Computed values

Formula; Symmetry; Case; Theory; Remark; Result; measured
CdCl2 (cadmium(II) chloride); R-3m, no. 166; +1% biaxial strain in the (0001) plane; HSE06@PBE; -; calculated band gap 4.6 eV; unstrained CdCl2 (R-3m): band gap 6.4 eV (single crystal, near-normal-incidence reflectance)
2H-gallium(III) antimonide; -; -; PET-MAD-S 1.6 (machine-learned potential); -; lowest optical phonon at the zone centre (negative if imaginary) 49.92 cm⁻¹; -
In4TeSeS2; P3m1, no. 156; -; r2SCAN+D3(BJ); -; mean electron mass 0.11 m_e; -
Nb2O5 (niobia); Pbam, no. 55; -; DFT (r2SCAN); -; volume 17 Å³/atom; Nb2O5 (C2/c): volume 11.91 Å³/atom (diffraction)
Sc5AlN6; C2/m; -; PET-OMat-S (machine-learned potential); -; energy of formation -1.8 eV/atom; -
WPI; P-6m2; -; r2SCAN+rVV10; -; density of states within about 0.2 eV of the Fermi level 0.552 states/eV per atom; -
SrHfO3 (strontium hafnium oxide); R3m, no. 160; -; DFT (PBEsol); -; volume 14 Å³/atom; -
Pb2ZrTiO6 (lead zirconate titanate 50/50); Fm-3m, no. 225; -; DFT (r2SCAN); doubtful; mean electron mass 0.79 m_e; -
Co2Fe2Mn; Fmmm, no. 69; -; MEAM (force field); -; lowest optical phonon at the zone centre (negative if imaginary) 52.52 cm⁻¹; -
WS2 (tungsten disulphide); -; freestanding sheet, on the lattice of WSe2; optB88-vdW; -; electron affinity 4.8 eV; -
GeSb2Se4; -; sheet; DFT (LDA); doubtful; electron affinity 4.8 eV; -
HfZrO4; Pc; -; DFT (LDA); -; volume 11 Å³/atom; -
HgPbS2; P3m1, no. 156; -; optB88-vdW; -; hole mass (harmonic mean over directions) 0.678 m_e; -
NaKF2; R-3m, no. 166; +4.5% shear strain between [11-20] and [0001]; DFT (PBEsol); -; "mean distance to the nearest neighbour 2.391 Å; shortest distance from F to its first shell of neighbours 2.336 Å; longest distance from F to its first shell of neighbours 2.634 Å"; -
Nb5C2N3; Immm, no. 71; -; DFT (PBE); -; energy of formation -0.9 eV/atom; -
Pb4CdSe5; I-4m2, no. 119; -; DFT (PBEsol); -; "density 6.075 g/cm³; mean distance to the nearest neighbour 2.852 Å; lattice constant a 4.603 Å; lattice constant c 34.48 Å; mean distance from the Cd site to its 4 nearest neighbours 2.677 Å"; -
β-disodium disulfide; -; at 6 GPa; PBE+D3(BJ); doubtful; hole mass (harmonic mean over directions) 0.868 m_e; -
Br2Cl3F3; Cm, no. 8; -; PBE+D3(BJ); doubtful; mean electron mass 0.99 m_e; -
α-calcium metal; -; at 1 GPa; DFT (PBEsol); -; "density of states within about 0.2 eV of the Fermi level 1.249 states/eV per atom; mean Fermi velocity 3.450 10⁵ m/s; Drude plasma energy (mean over directions) 3.822 eV; resistivity times mean free path, ρλ (mean over directions) 12.17 10⁻¹⁶ Ω m²"; -
TaBiPb2O6; R-3, no. 148; +1% uniaxial strain along [11-20]; DFT (PBE); -; "energy relative to the unstrained cell 0.435 meV/atom; uniaxial stress, positive in tension 1.036 GPa"; -
FeNi; I41/amd, no. 141; -; LAK; -; net moment 1.9 μB/atom; Fe0.5Ni0.5 (alloy, Fm-3m): saturation moment per atom 1.69 μB (experimental value quoted from Swartzendruber et al.)
GeC (germanium carbide); Fm-3m, no. 225; on the lattice of SiC; PET-MAD-S 1.6 (machine-learned potential); -; "shear modulus (Hill average) 294.6 GPa; Young's modulus (Hill average) 723.5 GPa; elastic constant C11 787.1 GPa; elastic constant C12 271.1 GPa; elastic constant C44 321.8 GPa"; -
Na4SSe; P4/mmm, no. 123; -2% biaxial strain in the (001) plane; r2SCAN+D3(BJ); -; lowest optical phonon at the zone centre (negative if imaginary) 125.4 cm⁻¹; -
anatase titania; I41/amd, no. 141; -1.2% uniaxial strain along [001]; GFN1-xTB (tight binding); -; volume 10 Å³/atom; unstrained TiO2 (I41/amd): volume 11.35 Å³/atom (298 K, diffraction)